| formula | symmetry | system | theory | remark | mean atomic volume [Å³/atom] | experiment |
|---|---|---|---|---|---|---|
| V3In | Pm-3n | at 6 GPa | HSEsol+SOC | - | 14.0 | - |
| MoAl5 | P6322 | - | DFT (PBEsol) | - | 15.2 | volume 15.43 Å³/atom (diffraction) |
| BaZnSn | P6$_3$/mmc | - | DFT (PBEsol) | - | 30.4 | volume 31.37 Å³/atom (diffraction) |
| Rb$_2$CdSnCl$_6$ | R$\bar{3}$ | - | r2SCAN meta-GGA | - | 30.4 | - |
| 4H-Ag | - | -2.4% [11$\bar{2}$0] uniaxial strain | GFN1-xTB (tight binding) | - | 18.9 | unstrained Ag (P63/mmc): volume 18.04 Å³/atom (diffraction) |
| super-Cmcm InSb | - | -1.2% [001] uniaxial strain | MACE-MPA-0 (machine-learned potential) | doubtful: it relaxed to a cell whose proportions differ from the given one's by over 8% | 29.1 | unstrained InSb (F-43m): volume 33.85 Å³/atom (diffraction) |
| LaCuSnS3 | P21/m | - | DFT (PBEsol) | - | 22.8 | - |
| SrSnSe$_2$ | Cm | - | r2SCAN meta-GGA | - | 30.0 | - |
| D022 VNi$_3$ | - | (001)-plane biaxial strain: -1.5% | HSE06 hybrid DFT | - | 10.6 | unstrained VNi3 (I4/mmm): volume 11.14 Å³/atom (diffraction) |
| Nb$_3$C$_2$ | P4/mbm | - | HSE06 hybrid DFT | - | 11.9 | - |
| K$_2$CaIBr$_3$ | Cm | +2% [010] uniaxial strain | DFT (PBEsol) | - | 34.2 | - |
| PbCdSn$_2$Sb$_4$ | I$\bar{4}$ | (001)-plane biaxial strain: +1.6% | PET-OMat-S (machine-learned potential) | - | 39.5 | - |
| Al2S3 | C2/m | - | rVV10 | - | 22.7 | - |
| Ni2Al | Cmc21 | - | HSE06 hybrid DFT | - | 11.7 | - |
| Ta$_2$WV$_2$C$_5$ | P3m1 | - | r2SCAN meta-GGA | - | 10.4 | - |
| NiCu | Pm-3m | - | r2SCAN meta-GGA | - | 10.9 | - |